DFT results

tetragonal GaBP2 (P-4m2, #115), under uniaxial strain of -0.5% in the [001] direction / r2SCAN (remark: without LO-TO splitting) / highest-frequency Γ mode without LO–TO splitting: 685 cm^-1
hexagonal Ca3Sr3As4P2 (P-62m, #189) / MACE-MPA-0 (machine-learned potential) (remark: without LO-TO splitting) / highest-frequency Γ mode without LO–TO splitting: 365 cm^-1
MoSi2-type Zr2Pd (I4/mmm) / PET-OMat-S (machine-learned potential) (remark: without LO-TO splitting) / highest-frequency Γ mode without LO–TO splitting: 213 cm^-1
GaGeAs (R-3m) / r2SCAN (remark: without LO-TO splitting) / highest-frequency Γ mode without LO–TO splitting: 296 cm^-1
tetragonal YAgS2 (P-421m, #113) / PET-MAD-S 1.6 (machine-learned potential) (remark: without LO-TO splitting) / highest-frequency Γ mode without LO–TO splitting: 330 cm^-1
trigonal KIrS2 (P-3m1, #164) / SevenNet-l3i5 (machine-learned potential) (remark: without LO-TO splitting) / highest-frequency Γ mode without LO–TO splitting: 332 cm^-1
2H-MoTe2 / r²SCAN+rVV10 (remark: without LO-TO splitting) / highest-frequency Γ mode without LO–TO splitting: 293 cm^-1 [experimental value: highest zone-centre phonon 290 cm⁻¹ (micro-Raman)]
tetragonal CrZnAl2 (I-4m2, #119), at the lattice parameters of WZnAl2 / PET-OMat-S (machine-learned potential) (remark: without LO-TO splitting) / highest-frequency Γ mode without LO–TO splitting: 304 cm^-1
full-Heusler MnCo2Ge, -3% (001) biaxial strain / HSE06 (remark: without LO-TO splitting) / highest-frequency Γ mode without LO–TO splitting: 293 cm^-1
tetragonal TiVCo2Sb2 (P-4m2, #115) / MACE-MPA-0 (machine-learned potential) (remark: without LO-TO splitting) / highest-frequency Γ mode without LO–TO splitting: 260 cm^-1
ScPd2Ag (P4/mmm), on the lattice of ScPd2Cu / PBEsol (remark: without LO-TO splitting) / highest-frequency Γ mode without LO–TO splitting: 260 cm^-1
rhombohedral RbCd2BO3BrCl (R3, #146) / MACE-MPA-0 (machine-learned potential) (remark: without LO-TO splitting) / highest-frequency Γ mode without LO–TO splitting: 1182 cm^-1
reidite (ZrSiO4) (I41/a), at 15 GPa / PBEsol (remark: without LO-TO splitting) / highest-frequency Γ mode without LO–TO splitting: 932 cm^-1 [experimental value: ZrSiO4 (I41/a) at ambient pressure: highest zone-centre phonon 887 cm⁻¹ (298 K, Raman)]
CsKPdC2 (P3m1) / LDA (remark: without LO-TO splitting) / highest-frequency Γ mode without LO–TO splitting: 1863 cm^-1
hexagonal ScInSe2 (P63/mmc, #194), +2% (0001) biaxial strain / HSE06 (remark: without LO-TO splitting) / highest-frequency Γ mode without LO–TO splitting: 288 cm^-1
TiPd2Zn (P4/mmm) / PBEsol (remark: without LO-TO splitting) / highest-frequency Γ mode without LO–TO splitting: 269 cm^-1
CoSn2 (Fm-3m), -1% biaxial strain in the (001) plane / r2SCAN (remark: without LO-TO splitting) / highest-frequency Γ mode without LO–TO splitting: 192 cm^-1
ZrPt2SSe5 (P3m1) / GFN1-xTB (tight binding) (remark: doubtful: it relaxed to a cell whose proportions differ from the given one's by over 8%; without LO-TO splitting) / highest-frequency Γ mode without LO–TO splitting: 262 cm^-1
tetragonal In2GaPSb2 (P-4m2, #115) / PET-OMat-S (machine-learned potential) (remark: without LO-TO splitting) / highest-frequency Γ mode without LO–TO splitting: 282 cm^-1
hexagonal Pt2AsTe (P-6m2, #187) / MACE-MPA-0 (machine-learned potential) (remark: without LO-TO splitting) / highest-frequency Γ mode without LO–TO splitting: 164 cm^-1
wurtzite InAs, under uniaxial strain of +1.6% in the [0001] direction, other dimensions fixed / rev-vdW-DF2 (remark: without LO-TO splitting) / highest-frequency Γ mode without LO–TO splitting: 204 cm^-1 [experimental value: InAs (P63mc): highest zone-centre phonon 217.2 cm⁻¹ (nanostructure, 78 K, Raman scattering)]
monoclinic HfSnO4 (C2/c, #15), +1.5% (100) biaxial strain, out-of-plane dimension fixed / PBEsol (remark: without LO-TO splitting) / highest-frequency Γ mode without LO–TO splitting: 684 cm^-1
cubic Au3AsSe4 (P-43m, #215) / SevenNet-0 (machine-learned potential) (remark: without LO-TO splitting) / highest-frequency Γ mode without LO–TO splitting: 140 cm^-1
tetragonal Cs2AgCl7 (I4/mmm, #139), under uniaxial strain of +0.8% in the [001] direction / PBEsol (remark: without LO-TO splitting) / highest-frequency Γ mode without LO–TO splitting: 353 cm^-1